Computed values

We ran HSE06 on a (0001)-oriented O3Sc2 surface (R-3c) (4.8 Å film) and found that its ionization potential is 4.81 eV.
We ran HSE06 on the (010) surface of BaZn2As2 (Pnma) (8.4 Å film) and found that its ionization potential is 4.01 eV.
When a two-dimensional crystal of 3R-MoS2 (3 layers) is calculated with HSE06@PBE (remark: doubtful), the ionization potential is 5.49 eV. As measured, MoS2 (2H monolayer, P63/mmc) has an ionisation energy of 6.02 eV (monolayer, UPS).
We ran PBEsol on the (100) surface of InBAsP (Pmn21) (5.5 Å film) and found that its ionization potential is 5.12 eV.
When a (11-20)-oriented slab of ordered Cd0.5Hg0.5S (about 8 Å thick) is calculated with revPBE, the ionization potential is 5.80 eV.
We ran HSE06@PBE on a (001)-oriented m-O2Zr surface (5.2 Å film) and found that its ionization potential is 8.33 eV.
We ran PBE on a two-dimensional crystal of S7SeSn3Ti and found that its ionization potential is 6.48 eV.
When a two-dimensional crystal of ordered W0.5Mo0.5Se2 (Pmmn) (5 layers) is calculated with PBE, the ionization potential is 4.90 eV.
We ran LAK on a (110)-oriented B1 MgO surface (9.0 Å film) and found that its ionization potential is 4.97 eV. When MgO (Fm-3m) is measured, the ionisation energy is 6.7 eV (MIES).
When the (10-10) surface of 6H-ZnS (P63mc) (7.5 Å film) is calculated with LDA, the ionization potential is 5.25 eV. Measurements on ZnS (phase not stated) find an ionisation energy of 7.5 eV.
We ran HSE06@PBE on a (10-10)-oriented wurtzite BN surface (4.4 Å film) and found that its ionization potential is 6.57 eV.
When a (100)-oriented ordered Ge0.5Si0.5O2 surface (Pmn21) (8.3 Å film) is calculated with PBEsol, the ionization potential is 6.79 eV.
We ran PBE+D3(BJ) on a two-dimensional crystal of ordered PtS0.4Se1.6 (C2/m) (1 layer) and found that its ionization potential is 5.63 eV.
When a (10-10)-oriented wurtzite CdTe surface (16.2 Å film) is calculated with r2SCAN, the ionization potential is 5.57 eV. Experiment gives CdTe (F-43m) an ionisation energy of 5.9 eV (photoemission threshold).
When a two-dimensional crystal of ordered Hf0.5Zr0.5S2 (C2/m) (1 layer) is calculated with PBE0@PBE, the ionization potential is 7.25 eV.
We ran r2SCAN on a (11-20)-oriented high-pressure rhombohedral ClKO3 surface (17.1 Å film) and found that its ionization potential is 6.61 eV.